Computed values

GLLB-SC run on InGa3Al2N6 in P3m1, -2.25% (0001) biaxial strain finished: calculated smallest direct gap = 1.895 eV
r²SCAN run on Zn2SSe in P3m1 finished: volume = 21.1 Å³/atom
LDA run on Mn3PtRu2Sb3 in P3m1 (remark: doubtful: it includes the strain energy of another functional's geometry) finished: formation energy = 0.14 eV/atom
PBE+D3(BJ) run on NbF5 in I4/m finished: shear modulus (Hill average) = 14.96 GPa, Young's modulus (Hill average) = 36.03 GPa, elastic constant C11 = 12.86 GPa, elastic constant C12 = 6.08 GPa, elastic constant C13 = 3.76 GPa
GFN1-xTB (tight binding) run on InGaN2 in P3m1, +0.75% uniaxial strain along [1-100] finished: volume = 15.0 Å³/atom
PBE run on PbTaAsO6 in P312 (remark: without LO-TO splitting) finished: highest zone-center phonon frequency = 725 cm-1
PBE run on Pt2PdNiSi4 in Pm, +1.2% (100) biaxial strain finished: volume = 14.7 Å³/atom
HSEsol run on calcium titanate in Pm-3m finished: calculated band gap = 3.25 eV; vs measured: CaTiO3 (Pnma): band gap 3.4 eV (single crystal)
PBE run on YAg2 in I4/mmm, +2.25% shear strain between [110] and [001] (remark: without LO-TO splitting) finished: highest zone-center phonon frequency = 164 cm-1
LDA run on Sb2WO6 in Aea2, -2% (001) biaxial strain finished: energy relative to the unstrained cell = 7.375 meV/atom, mean in-plane stress, positive in tension = -4.653 GPa
LDA run on HfNbV2O8 in P2/m, +3% (001) biaxial strain finished: longest distance from Hf to its first shell of neighbours = 2.081 Å, strain normal to the (001) plane = -4.038 %
r²SCAN run on Fe2PtNi in C2/m (remark: doubtful: it includes the strain energy of another functional's geometry) finished: formation energy = -0.12 eV/atom
PET-OMat-S (machine-learned potential) run on ZrMo2Nb2N5 in Imm2 (remark: without LO-TO splitting) finished: highest zone-center phonon frequency = 613 cm-1
WC run on lead titanate in P4mm, +3.6% biaxial strain in (100), no Poisson relaxation finished: energy relative to the unstrained cell = 22.71 meV/atom, mean in-plane stress, positive in tension = 7.212 GPa
PBE run on YbMn2Sb2 in P-3m1, -2% (0001) biaxial strain finished: largest spin moment on one atom = 4.116 μB; vs measured: unstrained YbMn2Sb2 (P-3m1): ordered moment 3.6 μB (for Mn, give or take 0.1, by neutron diffraction)
PBEsol run on Ti2NbRu3 in P4/mmm (remark: without LO-TO splitting) finished: highest zone-center phonon frequency = 325 cm-1
WC run on RbOs2O6 in Fd-3m, +3% biaxial strain in the (001) plane finished: calculated band gap = 0.00 eV; vs measured: unstrained RbOs2O6 (Fd-3m): band gap 0 eV (a metal, no gap)
WC run on VPb2 in P6222 finished: net magnetic moment = 0.49 μB/atom
PBEsol run on GaAl2As3 in P3m1 finished: lattice constant a = 4.014 Å, lattice constant c = 9.825 Å, density = 4.221 g/cm³, mean distance to the nearest neighbour = 2.456 Å
MACE-MPA-0 (machine-learned potential) run on Ni2PI in P3m1 (remark: doubtful: it relaxed to a cell whose proportions differ from the given one's by over 8%) finished: volume = 22.5 Å³/atom
PBE run on CsCu2I3 in Cmcm, +0.75% (010) biaxial strain finished: calculated band gap = 2.03 eV
PBEsol run on ZnSnN2 in R3m, at 3 GPa finished: lattice constant a = 3.356 Å, lattice constant c = 16.22 Å, density = 6.679 g/cm³, mean distance to the nearest neighbour = 2.022 Å
GFN1-xTB (tight binding) run on InGaPAs in P3m1, -1.6% (0001) biaxial strain finished: volume = 23.8 Å³/atom
PBEsol run on Li3AgCl4 in R-3m finished: volume = 17.3 Å³/atom
r2SCAN+D4 run on CuAu-ordered copper indium telluride, pressure: 2 GPa finished: calculated smallest direct gap = 0.473 eV; vs measured: CuInTe2 (I-42d) at ambient pressure: band gap 0.97 eV (single crystal, 293 K, absorption edge from transmission and reflection)
PBEsol run on Ga2SeS, sheet, +2% biaxial strain in its plane (remark: without LO-TO splitting) finished: highest zone-center phonon frequency = 333 cm-1
PBEsol run on Ta2PdS6, sheet, +0.5% biaxial strain in its plane finished: work function = 5.53 eV
r²SCAN run on GaAlBAs3 in P3m1 finished: elastic constant C13 = 40.57 GPa, elastic constant C33 = 206.0 GPa, elastic constant C44 = 49.79 GPa, Poisson's ratio (Hill average) = 0.232, Vickers hardness (empirical estimate) = 8.362 GPa, longitudinal speed of sound in a polycrystal = 5.842 km/s
PBEsol run on LiInS2 in I-42d, on the lattice of LiInSe2 finished: hole mass (harmonic mean over directions) = 0.630 m_e
PBE run on ZrSiC2 in P3m1, in the unit cell of TiSiC2 finished: calculated band gap = 0.00 eV
r²SCAN run on beta-tin-type InSb in I-4m2, +1.6% biaxial strain in the (001) plane, other dimensions held (remark: doubtful) finished: energy relative to the unstrained cell = 5.719 meV/atom
rigid-ion Morse (force field) run on Zr3GeO8 in I-42m, [110] axis strained uniaxially by +2% finished: volume = 11.1 Å³/atom; vs measured: unstrained Zr3GeO8 (I-42m): volume 10.91 Å³/atom (diffraction)